- TaCo₂Al (Fm3̄m): PBEsol+DMFT maximum long-time d-shell magnetic moment in the paramagnetic phase 0.475 μB, maximum short-time (τ = 0) d-shell moment 1.448 μB, quasiparticle mass renormalization 1.842
- WPt₅ (P4/mmm): PET-OMat-S (machine-learned potential) bulk elastic modulus 249 GPa
- SiO₂ (P4₂/mnm), on the lattice of GeO2: WC CBM effective mass 0.29 m₀; vs measured: SiO2 (amorphous): electron mass = 0.5 m_e (film, tunnelling effective mass, thermally grown thin oxide, Fowler-Nordheim tunnelling)
- Co5Al4Ge (P4/mmm), spins ferromagnetic: BEEF-vdW electronic density of states near the Fermi level (within about 0.4 eV) 0.498 states/eV per atom, near-EF spin polarization 17.32 %, largest atomic spin magnetic moment 0.587 μB
- RbCeS2 (R-3m): GGA-PBEsol net spin moment 0.25 Bohr magnetons per atom
- InSnBi (Fddd): r2SCAN meta-GGA (remark: doubtful: it includes the strain energy of another functional's geometry) enthalpy of formation 0.16 eV atom⁻¹
- CrZrN₂ (C2/m), spins parallel: HSE06 hybrid DFT largest atomic spin magnetic moment 2.539 μB
- NiVSb2 (P63/mmc): GGA-PBEsol enthalpy of formation -0.11 eV atom⁻¹
- Na₃RuF₇ (Cm): r2SCAN meta-GGA largest atomic spin magnetic moment 1.640 μB
- KHF₂ (P6₃/mmc): SevenNet-0 (machine-learned potential) cell volume per atom 17.8 Å³/atom; vs measured: KHF2 (I4/mcm): volume = 13.68 Å³/atom (diffraction)
- WTeO₆ (Cmmm): r2SCAN meta-GGA enthalpy of formation -1.62 eV atom⁻¹
- KSnAs (P6₃mc), +1% biaxial strain in the (10-10) plane: PET-MAD-S 1.6 (machine-learned potential) energy difference ΔE with respect to the unstrained lattice 1.077 meV atom⁻¹, half-trace of the in-plane stress tensor (compression negative) 0.532 GPa
- Cd₃In (Pm3̄m), +2.4% biaxial strain in the (001) plane, other dimensions held: r2SCAN meta-GGA (remark: without LO-TO splitting) ω_max(Γ) 106 cm-1
- ordered Ta₀.₅Nb₀.₅B₂ (Cmmm): r2SCAN+SOC computed E_gap 0.00 eV
- Rh₇Sn (Fm3̄m): OFR2 electronic density of states near the Fermi level (within about 0.2 eV) 1.013 states/eV per atom
- V₂CrB₆ (P6/mmm): GGA-PBEsol electronic density of states near the Fermi level (within about 0.2 eV) 0.470 states/eV per atom, near-EF spin polarization 8.79 %, largest atomic spin magnetic moment 0.930 μB
- Sn₅Se₂I₆ (C2/m): r2SCAN+rVV10 cell volume per atom 35.3 Å³/atom
- V₂RhPt (P4/mmm): RPA@r2SCAN enthalpy of formation -0.51 eV atom⁻¹
- TaNi₇ (I4/mmm), on the lattice of TaPd7: mBEEF electronic density of states near the Fermi level (within about 0.2 eV) 0.852 states/eV per atom, near-EF spin polarization -53.59 %, largest atomic spin magnetic moment 1.003 μB
- MgCd₂Y₃Au₂Ag (Ama2): PET-MAD-S 1.6 (machine-learned potential) GH 27.50 GPa, E_Hill 72.99 GPa, highest Γ-point phonon frequency of the simulation cell 242.7 cm-1, total energy with respect to the Amm2 configuration with 67% unlike-atom pairs 2.931 meV atom⁻¹, νH 0.327, polycrystalline longitudinal sound velocity 3.596 km s⁻¹
- MnFe₂Ni (P4/mmm): r2SCAN+rVV10 net spin moment 2.47 Bohr magnetons per atom
- BaZnO₂ (P4/nmm): mTASK median energy of optical excitations 10.50 eV
- MgHgMn₂Te₄ (R3m): DFT-LDA (remark: not the ground state) largest atomic spin magnetic moment 4.714 μB
- PbO₂ (I4₁/amd), +1% biaxial strain in the (100) plane: r2SCAN meta-GGA cell volume per atom 16.2 Å³/atom; vs measured: unstrained PbO2 (P42/mnm): volume = 13.87 Å³/atom (diffraction)